Task: estimate the SevenNet-0 (machine-learned potential) result for Cs3RhF6 [C2/m].
Answer: V/N 22 Å³ per atom

Task: estimate the DFT (PBEsol) result for CP3Ta8 [P422].
Answer: V/N 15 Å³ per atom

Q: What does PET-OMat-S (machine-learned potential) give for CaCuRuSi2 [I-4m2] ((001) plane strained biaxially by -1%)?
A: The V/N is 16 Å³ per atom.

Q: What does MACE-MPA-0 (machine-learned potential) give for ordered Zr2Co2Al0.5Ga0.5 [C2/m]?
A: The V/N is 16 Å³ per atom.

Task: estimate the PET-OMat-S+D3(BJ) (machine-learned potential) result for R-Nb2O5 (ε_[001] = +1.2%, uniaxial).
Answer: V/N 15 Å³ per atom
In experiments on unstrained Nb2O5 (C2/m), the volume is 14.64 Å³/atom (diffraction).

Q: What does PET-OMat-S (machine-learned potential) give for ringwoodite (Mg2O4Si)?
A: The V/N is 10 Å³ per atom.
Experiment gives it a volume of 9.36 Å³/atom (diffraction).

Q: What does DFT (r2SCAN) give for ordered Sn0.125Ge0.125Si0.75 [I-4] ((100) plane strained biaxially by +2.4%)?
A: The V/N is 23 Å³ per atom.

Q: What does PET-OMAD-S (machine-learned potential) give for Ca3SSe2 [Pm]?
A: The V/N is 28 Å³ per atom.